Benchmark for CoCl2·2H2O (C2/m)

Density
- measured: 2.477 g/cm³ (298 K)
- measured: 2.48 g/cm³
- calculated, r2SCAN+rVV10: 2.63 g/cm³
- calculated, r2SCAN: 2.51 g/cm³
- calculated, r2SCAN+U+rVV10: 2.59 g/cm³
- calculated, PBEsol: 2.437 g/cm³

Volume
- measured: 12.02 Å³/atom (5 K, diffraction)
- measured: 12.24 Å³/atom (298 K, diffraction)
- calculated, PBEsol: 11.73 Å³/atom
- calculated, r2SCAN+rVV10: 11.65 Å³/atom
- calculated, r2SCAN: 11.98 Å³/atom
- calculated, rSCAN: 11.84 Å³/atom
- calculated, r2SCAN+U+rVV10: 11.82 Å³/atom

Néel temperature
- measured: 18 K
- measured: 17.3 K
- calculated, r2SCAN+U+rVV10: 12 K

Formation energy
- measured: -220.6 kcal/mol for CoCl2(H2O)2, or -1.063 eV/atom (formation enthalpy, 298.15 K)
- calculated, r2SCAN: -1.05 eV/atom
- calculated, r2SCAN+U+rVV10: -1.095 eV/atom
- calculated, r2SCAN+rVV10: -1.086 eV/atom

Net moment
- measured: 0.3333 μB (saturation moment per atom, in a saturating field, 4 K, magnetization)
- calculated, r2SCAN+U+rVV10: 0 μB/atom
- calculated, r2SCAN: 0.333 μB/atom
- calculated, PBE+U: 0.333 μB/atom
- calculated, rSCAN: 0.333 μB/atom
- calculated, r2SCAN+rVV10: 0 μB/atom
- calculated, PBEsol: 0.333 μB/atom
- calculated, PBE: 0.333 μB/atom
- calculated, HSE03: 0.333 μB/atom